First-principles data

wurtzite ZnO, -0.5% uniaxial strain along [11-20]
functional: PET-MAD-S 1.6 (machine-learned potential)
remark: without LO-TO splitting
highest phonon wavenumber at q = 0 (without LO–TO splitting): 545 1/cm
experiment: ZnO (P63mc): highest zone-centre phonon 552 cm⁻¹ (the silent B1 mode, at 10 K, by inelastic neutron scattering, on a single crystal)

Cd4SSeTe2 in Pm, monoclinic, at 2 GPa
functional: MACE-MPA-0 (machine-learned potential)
remark: without LO-TO splitting
highest phonon wavenumber at q = 0 (without LO–TO splitting): 248 1/cm

Zn2AsH in P4/mmm, tetragonal
functional: DFT (PBE)
remark: without LO-TO splitting
highest phonon wavenumber at q = 0 (without LO–TO splitting): 559 1/cm

Al2NP in R3m, +0.75% biaxial strain in the (0001) plane
functional: DFT (PBE)
remark: without LO-TO splitting
highest phonon wavenumber at q = 0 (without LO–TO splitting): 630 1/cm

InYB2N4 in Cm, monoclinic
functional: DFT (PBE)
remark: without LO-TO splitting
highest phonon wavenumber at q = 0 (without LO–TO splitting): 1243 1/cm

WS2, 2D form
functional: DFT (PBEsol)
remark: without LO-TO splitting
highest phonon wavenumber at q = 0 (without LO–TO splitting): 438 1/cm

AlIn2P2Sb in I-4m2, tetragonal, +0.75% biaxial strain in the (001) plane
functional: DFT (PBE)
remark: without LO-TO splitting
highest phonon wavenumber at q = 0 (without LO–TO splitting): 358 1/cm

osbornite (TiN)
functional: DFT (r2SCAN)
remark: without LO-TO splitting
highest phonon wavenumber at q = 0 (without LO–TO splitting): 526 1/cm